Calculated properties

rSCAN run on hexagonal C2SSiV4 (space group P-6m2) finished: atomic volume = 11.3 Å3/atom
rev-vdW-DF2 run on tetragonal B2Ir2NSr (space group I4/mmm), pressurized to 5 GPa finished: electronic density of states near the Fermi level (within about 0.2 eV) = 0.298 states/eV per atom
r2SCAN run on monoclinic Ag2La2SSe5Sr2 (space group C2/m) finished: m_e* = 0.46 m0
r2SCAN run on Zr3GeO8 (space group I-42m), -1% biaxial strain in the (110) plane finished: atomic volume = 10.9 Å3/atom; vs observed: unstrained Zr3GeO8 (I-42m): volume = 10.91 Å³/atom (diffraction)
EAM (force field) run on tetragonal Pd2Ta5 (space group I4/mmm), biaxially strained by +1.6% in the (001) plane (remark: without LO-TO splitting) finished: ω_max(Γ) = 156 cm-1
PBEsol run on chalcopyrite ZnSnP2 (space group I-42d) (remark: without LO-TO splitting) finished: ω_max(Γ) = 350 cm-1
PBEsol run on monoclinic BiLu2NbO8 (space group C2) finished: bulk modulus B_0 = 146 GPa
optB88-vdW run on tetragonal InTa3 (space group P4/mmm) (remark: without LO-TO splitting) finished: ω_max(Γ) = 176 cm-1
r2SCAN run on YPd5Sn (space group P4/mmm) finished: ΔE_f = -0.72 eV/atom
HSE06 run on cubic Ca4Ni (space group Pm-3m) finished: electronic density of states near the Fermi level (within about 0.2 eV) = 0.549 states/eV per atom
r2SCAN run on orthorhombic AuLa2Si (space group Amm2) finished: ρ = 7.635 g/cm^3, ⟨d_NN⟩ = 2.999 angstrom, lattice parameter a = 4.439 angstrom, b lattice parameter = 4.367 angstrom, lattice constant c = 11.28 angstrom, average distance from the Au site to its 2 nearest neighbors = 2.810 angstrom
r2SCAN run on cubic AlLu3O (space group Pm-3m) finished: lattice parameter a = 4.575 angstrom, ρ = 9.850 g/cm^3, ⟨d_NN⟩ = 2.477 angstrom, average nearest-neighbor distance around Lu (CN = 2) = 2.287 angstrom